{"formula": "Ir3 W1", "sg": "Pm-3m, #221", "xc": "HISS", "remark": "without LO-TO splitting", "highest optical phonon frequency at Γ [1/cm]": 180}
{"formula": "Ba2 O1", "sg": "P4/nmm, #129", "xc": "OFR2", "mean atomic volume [Å³/atom]": 40.2}
{"formula": "Al3 Cu1 Ni1 Pt1", "sg": "P3m1, #156", "case": "+2.4% uniaxial deformation along [1-100], cell otherwise fixed", "xc": "r2SCAN", "intrinsic resistivity at 300 K [μΩ cm]": 10.4}
{"formula": "At2I", "sg": "C2", "xc": "r²SCAN+D3(BJ)", "remark": "doubtful", "ε∞ (isotropic average)": 10.07, "long-wavelength index of refraction (isotropic average)": 3.173}
{"formula": "Au1 Ca2 Pd1", "sg": "Fm-3m, #225", "case": "under biaxial strain of -1% in the (110) plane", "xc": "r2SCAN", "density of states N(E) averaged over approximately EF ± 0.2 eV [states/eV per atom]": 0.463, "mean carrier speed at the Fermi energy [10⁵ m/s]": 6.986, "E_strain [meV atom⁻¹]": 1.361, "average in-plane normal stress (+ tensile, − compressive) [GPa]": -0.973}
{"formula": "I1 N3 Rb2", "sg": "P4/mbm, #127", "xc": "PBEsol", "formation energy per atom [eV atom⁻¹]": -0.69}
{"formula": "SrPbO3", "sg": "R-3", "xc": "PBEsol", "elastic stiffness c33 [GPa]": 127.7, "elastic stiffness c44 [GPa]": 37.90, "Poisson's ratio νH in the Hill approximation": 0.339, "vL (polycrystal) [km/s]": 4.575, "aggregate shear-wave velocity VS [km/s]": 2.256, "θD from elastic constants [K]": 300.6}
{"formula": "vanadium(IV) oxide(R)", "experiment": "volume 9.77 Å³/atom (diffraction)", "xc": "PBEsol+U", "mean atomic volume [Å³/atom]": 9.9}
{"formula": "MnPd2", "sg": "Immm", "xc": "PBEsol", "remark": "not the ground state; without LO-TO splitting", "highest optical phonon frequency at Γ [1/cm]": 212}
{"formula": "Al2 Na2 O1 Se3", "sg": "C2, #5", "xc": "HSE06", "remark": "without LO-TO splitting", "highest optical phonon frequency at Γ [1/cm]": 793}
{"formula": "Ba3 Ga1 Pd3 Si2 Zn3", "sg": "Cm, #8", "xc": "r2SCAN", "density of states N(E) averaged over approximately EF ± 0.4 eV [states/eV per atom]": 0.535}
{"formula": "Na2YSbTe4", "sg": "P2/m", "xc": "PBEsol", "computed minimum direct energy gap [eV]": 1.212}